Calculated properties

- Pb4HfZrSn2O12 (Amm2), +1% biaxial strain in the (100) plane: PET-OMAD-S (machine-learned potential) volume 14 Å³ per atom
- Cu2ZnSnSe4 (CZTSe) (I-42m), +4.5% biaxial strain in the (001) plane: MACE-MPA-0 (machine-learned potential) volume 25 Å³ per atom; vs experiment: unstrained Cu2ZnSnSe4 (I-42m): volume 22.93 Å³/atom (diffraction)
- GaP (gallium phosphide): PBE volume 21 Å³ per atom; vs experiment: volume 20.24 Å³/atom (diffraction)
- Mg5ZnO6 (Cmmm), at 5 GPa: PBEsol volume 9 Å³ per atom
- Co7Ni (Pmm2): MEAM (force field) volume 11 Å³ per atom
- GaAl2N3 (P3m1): PET-OMat-S (machine-learned potential) volume 11 Å³ per atom
- SnGeSi14 (P-42m): r2SCAN volume 21 Å³ per atom
- Sc2TaBiN4 (P-6m2), +3% uniaxial strain along [1-100]: PET-OMAD-S (machine-learned potential) volume 12 Å³ per atom
- Mg3ZnO4 (C2/m): PBEsol volume 9 Å³ per atom
- LiSbO2 (P3m1), at 4 GPa: PET-MAD-S 1.6+D3(BJ) (machine-learned potential) (remark: doubtful: it relaxed to a cell whose proportions differ from the given one's by over 8%) volume 15 Å³ per atom
- ScHF2 (P4/mmm): SevenNet-l3i5 (machine-learned potential) volume 17 Å³ per atom
- LuNi2B2C (I4/mmm), -0.5% biaxial strain in the (110) plane: r2SCAN volume 10 Å³ per atom